First-principles data

Formula	Space group	lab value	Functional	Volume [Å³ per atom]
orthorhombic AgAu2AsS4	#31	-	MACE-MPA-0 (machine-learned potential)	24.3
MnP-type palladium monosilicide	#62	volume 14.65 Å³/atom (diffraction)	r²SCAN	14.8